DFT-PBEsol predicts that a Ga substitutional on Si (site 2 of 2) in SnSi3O8 (space group C2) (1 in 6) has a net magnetic moment of the simulation cell (spin only) of 1 Bohr magnetons and a maximum local spin moment of 0.129 Bohr magnetons.

DFT-PBE gives yttrium gallium aluminum nitride (YGaAl4N6) (space group Cm) a lattice constant a of 17.07 Å, a cell length b of 3.245 Å and a c-axis length of 5.177 Å.

PBE+D3(BJ) predicts that hexagonal GaTe (space group P6_3/mmc) (remark: doubtful: the gap is so narrow that the bands may be crossed or inverted) has a calculated bandgap energy of 0.02 eV. In the lab, GaTe (P63/mmc) shows a smallest direct gap of 1.45 eV (film, optical transmission).

RPBE+D3 predicts that the (0001) surface of alpha-quartz SiO2 (space group P3221) (5.5 Å film) (remark: doubtful: it includes the strain energy of another functional's geometry) has an E_surf of 2.22 J m⁻². In the lab, SiO2 (quartz, P3121) shows a mean surface energy of 0.78 J/m² (powder).

DFT-PBEsol predicts that a (100) slab of BaBiO2Br (space group I4mm) (4.1 Å film) has an E_vac − E_VBM of 5.56 eV.

MACE-MPA-0 (machine-learned potential) predicts that a (100) slab of intermetallic AgCuAl (space group I4mm) (4.7 Å film) has an E_surf of 1.19 J m⁻².

DFT-PBE gives a (110) slab of lead germanide (PbGe) (space group F-43m) (4.6 Å film) an electron affinity (EA) of 4.00 eV.

DFT-PBEsol predicts that a (0001) slab of omega-Zr (space group P6/mmm) (5.2 Å film) has an electron work function of 3.84 eV. When Zr (P63/mmc) is measured, the work function is 4 eV (polycrystal, preferred literature value).

PBE+D3(BJ) predicts that an atomically thin sheet of hafnium tantalum tin sulfide (HfTaSn2S8) (space group P2/m) (2 layers) has a near-Fermi-level density of states (DOS, window half-width ≈ 0.2 eV) of 0.149 states/eV per atom.

DFT-r2SCAN predicts that a B substitutional on C in SiCO4 (space group C222_1) (1 in 4) has a net magnetic moment of the simulation cell (spin only) of 1 Bohr magnetons and a maximum local spin moment of 0.161 Bohr magnetons.

MACE-MPA-0 (machine-learned potential) gives platinum palladium silicide (PtPdSi2) (space group Pmc2_1) a lowest optical-branch frequency at the BZ center (negative for an imaginary mode) of 45.65 cm-1.

PBE+D3(BJ) predicts that a sheet of GaS (space group P-6m2) (2 layers) has a calculated bandgap energy of 2.10 eV. Experiment gives GaS (beta-GaS, hexagonal layered, P63/mmc) a band gap of 2.44 eV (few layers, 10.3 nm, spectroscopic imaging ellipsometry).

HSE06@PBE gives a Tl substitutional on Cd in LiCdPO4 (space group C2) (under +1.6% of biaxial strain in the (110) plane, 1 in 5) a calculated max. energy gap near E_F of 2.159 eV, a calculated electronic gap between occupied and empty levels of 1.109 eV, a net magnetic moment of the simulation cell (spin only) of 1 Bohr magnetons and a maximum local spin moment of 0.224 Bohr magnetons.

DFT (LDA) gives a neutral Ti vacancy in intermetallic Hf3Ti2Ga3 (space group P6_3/mcm) (32-atom cell) (remark: doubtful: the average over energy may be far from the value at the Fermi level itself, and can even change the other way) a near-Fermi-level density of states (DOS, window half-width ≈ 0.4 eV) of 0.953 states/eV per atom.

DFT-r2SCAN gives a La substitutional on Th in thorium technetium silicide (ThTc2Si2) (space group I4/mmm) (under +1.6% of biaxial strain in the (001) plane (on the ordered crystal's own axes), 1 in 5) a near-Fermi-level density of states (DOS, window half-width ≈ 0.4 eV) of 0.830 states/eV per atom.

optB86b-vdW gives a (100) slab of TiNiGeV (space group Pmn2_1) (6.3 Å film) an electron work function of 4.56 eV.

PBE+D3(BJ) predicts that an atomically thin sheet of beryllium chloride (BeCl2) (space group P-3m1) (2 layers) has a cleavage energy E_cl of 0.23 J m⁻².

DFT-PBEsol gives a (100)-cut slab of intermetallic TiZr (about 8 Å thick ({11-20} on the underlying hexagonal axes), with V for the outermost Ti) a near-Fermi-level density of states (DOS, window half-width ≈ 0.2 eV) of 1.220 states/eV per atom, a spin polarization P close to the Fermi level of -1.30 % and a maximum local spin moment of 1.713 Bohr magnetons.

SevenNet-l3i5 (machine-learned potential) gives a (11-20) slab of Zn4SSeTe2 (space group P3m1) (6.1 Å film) an E_surf of 0.21 J m⁻².

DFT-PBE gives the (100) surface of In2AsSb (space group Pmn21) (6.8 Å film) an E_vac − E_VBM of 4.76 eV.

DFT-PBE gives a (10-10) slab of manganese platinum telluride (MnPtTe2) (space group P-3m1) (3.7 Å film) a mean nearest-neighbour (NN) spacing of 2.753 Å, a distance between the top and bottom atomic planes of the slab of 2.569 Å and a smallest interatomic separation of 2.729 Å.

DFT-PBEsol predicts that a F substitutional on O (site 3 of 4) in K6Si2O7 (space group P2_1/c) (1 in 14) has a calculated max. energy gap near E_F of 3.034 eV and a calculated electronic gap between occupied and empty levels of 0.000 eV.

WC gives As substituting for Si (site 5 of 7) in Ta2W2GeSi7 (space group Cm) (14.3% As) a near-Fermi-level density of states (DOS, window half-width ≈ 0.4 eV) of 0.269 states/eV per atom.

DFT-PBEsol gives a (0001) slab of α-Ti (6.9 Å film) a mean nearest-neighbour (NN) spacing of 2.759 Å, a distance between the top and bottom atomic planes of the slab of 4.385 Å and a smallest interatomic separation of 2.759 Å.